At the vdW-DF-C09 level, the (010) surface of Ta2O5 [Pmmn] (13.0 Å film) shows a calculated band-gap energy of 0.82 eV. As measured, Ta2O5 (phase not stated) has a band gap of 4.0 eV (n-type). At the DFT (r2SCAN) level, TiSn3S4Te2Se2 [C2/m] shows a density of states N(E) averaged over approximately EF ± 0.4 eV of 0.241 states/eV per atom and a ΔE_mix vs. C2/m TiSn3S4Te4 and C2/m TiSn3S4Se4 of -1.371 meV atom⁻¹. At the DFT (r2SCAN) level, ZnLi2Ge [F-43m, #216] (remark: doubtful: it includes the strain energy of another functional's geometry) shows an enthalpy of formation of -0.35 eV per atom. At the PW91 level, Hg substituting for In in corundum-type In2S3 (1/12 substitution) (remark: doubtful: it includes the strain energy of another functional's geometry) shows an energy of substitution of 1.90 eV. At the hybrid DFT (HSE06) level, a (001)-oriented film of CsCl (thickness ~14 Å, Tl replacing the outermost Cs atoms) shows a calculated band-gap energy of 4.52 eV. At the PET-OMAD-S (machine-learned potential) level, a neutral Nb monovacancy in NbTi3C2 [Imm2, #44] (24-atom supercell, referenced to the pure elements) shows a defect formation energy of 4.43 eV. According to DFT (PBE), a neutral Te vacancy in rock-salt SnTe [Fm-3m] (32-atom cell) has a calculated electronic gap between occupied and empty levels of 0.000 eV. According to DFT (r2SCAN), rock-salt ZrN (001) (film 20.5 angstroms in thickness) has a density of states N(E) averaged over approximately EF ± 0.2 eV of 0.342 states/eV per atom. At the PBE+D3(BJ) level, a (100) slab of cassiterite (SnO2) (film 4.8 angstroms in thickness) shows a calculated minimum vertical band gap of 1.944 eV. In experiments on bulk SnO2 (rutile, P42/mnm), the band gap is 3.8 eV (powder, UV-vis-NIR diffuse reflectance). According to PET-OMAD-S (machine-learned potential), ordered InAs0.6Sb0.4 [I-4m2, #119] has an elastic constant C44 of 29.64 GPa, a νH of 0.303, a Vickers hardness (empirical model) of 3.234 GPa, a polycrystalline longitudinal sound velocity of 3.664 km/s, a transverse acoustic velocity vT in polycrystalline form of 1.949 km/s and a θD from elastic constants of 207.1 K. According to HSE06@PBE, CsBSe3 (001) [P2_1/c, #14] (film 12.2 angstroms in thickness) has a calculated band-gap energy of 2.54 eV. At the MACE-MPA-0 (machine-learned potential) level, Pb substituting for Sb in ScGe2SbTe5 [P3m1, #156] (1/4 substitution) (remark: doubtful: it includes the strain energy of another functional's geometry) shows an energy of substitution of -0.49 eV. According to DFT (PBEsol), a neutral Si monovacancy (next to 4 Sn) in Sn2SiGe3 [P3m1, #156] (36-atom simulation cell) (remark: doubtful) has a net spin magnetic moment per cell of 0.169 μB and a largest atomic spin magnetic moment of 0.015 μB. At the WC level, O substituting for N in MnLi2N2 [P-3m1, #164] (1/18 substitution) shows a net spin magnetic moment per cell of 26 μB and a largest atomic spin magnetic moment of 2.668 μB. According to DFT (PBE), Lu (0001) [P6_3/mmc, #194] (film 5.5 angstroms in thickness) has an average nearest-neighbor distance ⟨dNN⟩ of 3.298 Å, a separation of the film's two opposite outermost atomic planes of 2.606 Å and a shortest interatomic distance of 3.298 Å. According to DFT (PBE), Al4PAs2Sb [Cmmm, #65] has a density of states N(E) averaged over approximately EF ± 0.4 eV of 0.351 states/eV per atom. According to PET-OMat-S (machine-learned potential), ordered TiGe0.5Si1.5 [C2, #5] has a volume of 14.6 A^3/atom. At the DFT (r2SCAN) level, Pb3C2Ge (11-20) [P3m1, #156] (film 6.0 angstroms in thickness) shows a density of states N(E) averaged over approximately EF ± 0.2 eV of 0.238 states/eV per atom. At the HSE06@PBE level, ZrO2 (100) [Pca2_1, #29] (film 5.3 angstroms in thickness) shows a calculated band-gap energy of 5.65 eV. When ZrO2 (phase not stated) is measured, the band gap is 5.8 eV (gate oxide). According to DFT (r2SCAN), SnZrSiGeO8 [Pmmm, #47] has an enthalpy of formation of -2.40 eV per atom. At the DFT (PBE) level, AlBAsSb [R3m, #160] shows a length of lattice vector a of 3.883 Å and a c lattice constant of 19.46 Å. According to PBE+D3(BJ), NbWS2Se2 [Cm] has a length of lattice vector a of 12.29 Å, a b-axis length of 3.296 Å, a c lattice constant of 5.719 Å, a crystallographic density Dx of 7.239 g/cm³, an average nearest-neighbor distance ⟨dNN⟩ of 2.461 Å and a β (conventional cell) of 98.97 degrees. According to DFT-LDA, the (001) surface of PtPdSe2S2 [P21/c] (11.3 Å film) has a γ_surf of 0.75 J/m^2. At the MACE-MPA-0+D3(BJ) (machine-learned potential) level, AlGa5Sb4As2 [C2, #5] shows a volume of 26.6 A^3/atom.